GGA-PBEsol gives ZrNb$_{3}$Fe$_{8}$ (space group #156) (remark: the magnetic order is undecided) a largest local moment of 1.30 μB, a saturation magnetization of 0.13 T and a magnitude of the spin polarization at the Fermi level of 5 %.
r2SCAN+U predicts that NiSi$_{2}$O$_{5}$ (space group #57) has a largest local moment of 1.70 μB, a saturation magnetization of 0.00 T and an E(lowest non-FM order) − E(FM) of -1 meV per magnetic atom.
r2SCAN+rVV10 predicts that SnIr$_{2}$O$_{6}$ (space group #166) (remark: the magnetic order is undecided) has a largest local moment of 0.23 μB, a saturation magnetization of 0.11 T, a magnitude of the spin polarization at the Fermi level of 20 % and an E(lowest non-FM order) − E(FM) of 4 meV per magnetic atom.
r2SCAN+rVV10 gives yttrium bismuth cobalt selenide (YBiCo2Se5) (space group P21/m) a largest local moment of 2.34 μB, a saturation magnetization of 0.00 T and an E(lowest non-FM order) − E(FM) of -79 meV per magnetic atom.
r²SCAN predicts that Sc$_{4}$Ni$_{2}$In$_{3}$Si (space group #10) (remark: the magnetic order is undecided) has a largest local moment of 0.24 μB, a saturation magnetization of 0.01 T, a magnitude of the spin polarization at the Fermi level of 2 % and an E(lowest non-FM order) − E(FM) of 0.0 meV per magnetic atom.
r2SCAN+rVV10 predicts that CrZrSe$_{3}$F (space group #12) (remark: the magnetic order is undecided) has a largest local moment of 2.98 μB, a saturation magnetization of 0.28 T, a magnitude of the spin polarization at the Fermi level of 74 % and an E(lowest non-FM order) − E(FM) of 0.0 meV per magnetic atom.
r2SCAN+U gives NiCr$_{2}$ZrO$_{6}$ (space group #13) a largest local moment of 2.40 μB, a saturation magnetization of 0.00 T and an E(lowest non-FM order) − E(FM) of -28 meV per magnetic atom.
r²SCAN gives Ba$_{6}$Ni$_{3}$ScHfOsO$_{18}$ (space group #160) a largest local moment of 1.28 μB, a saturation magnetization of 0.00 T and an E(lowest non-FM order) − E(FM) of -42 meV per magnetic atom.
r²SCAN gives Na$_{2}$Fe$_{3}$Si$_{3}$ (space group #11) a largest local moment of 2.30 μB, a saturation magnetization of 0.00 T, a magnitude of the spin polarization at the Fermi level of 0.00 % and an E(lowest non-FM order) − E(FM) of -10.1 meV per magnetic atom.
r²SCAN predicts that LuMnSi (space group #62) has a largest local moment of 3.49 μB, a saturation magnetization of 0.00 T, a magnitude of the spin polarization at the Fermi level of 0.00 % and an E(lowest non-FM order) − E(FM) of -123 meV per magnetic atom. As measured, it has an ordered moment of 2.18 μB (for Mn, 2 K, neutron diffraction).
r²SCAN gives Hf$_{7}$Si (space group #11) a largest local moment of 0.24 μB, a saturation magnetization of 0.00 T, a magnitude of the spin polarization at the Fermi level of 0.00 % and an E(lowest non-FM order) − E(FM) of -18 meV per magnetic atom.
r2SCAN+rVV10 gives Ni2MoS5 (space group Pmn21) (remark: the magnetic order is undecided) a largest local moment of 1.20 μB, a saturation magnetization of 0.00 T and a magnitude of the spin polarization at the Fermi level of 0.00 %.
r²SCAN predicts that Sr$_{3}$PtTe$_{4}$ (space group #166) has a largest local moment of 0.59 μB, a saturation magnetization of 0.00 T, a magnitude of the spin polarization at the Fermi level of 0.00 % and an E(lowest non-FM order) − E(FM) of -45 meV per magnetic atom.
r²SCAN predicts that Co2MnO5(OH) (space group Pnma) has a largest local moment of 2.43 μB, a saturation magnetization of 0.30 T and an E(lowest non-FM order) − E(FM) of -4 meV per magnetic atom.
r²SCAN predicts that Sc2VN3 (space group P63/mmc) has a largest local moment of 0.52 μB, a saturation magnetization of 0.00 T and an E(lowest non-FM order) − E(FM) of -6.2 meV per magnetic atom.
r²SCAN predicts that YRu$_{2}$O$_{6}$ (space group #60) has a largest local moment of 1.09 μB, a saturation magnetization of 0.00 T, a magnitude of the spin polarization at the Fermi level of 0.00 % and an E(lowest non-FM order) − E(FM) of -144.8 meV per magnetic atom.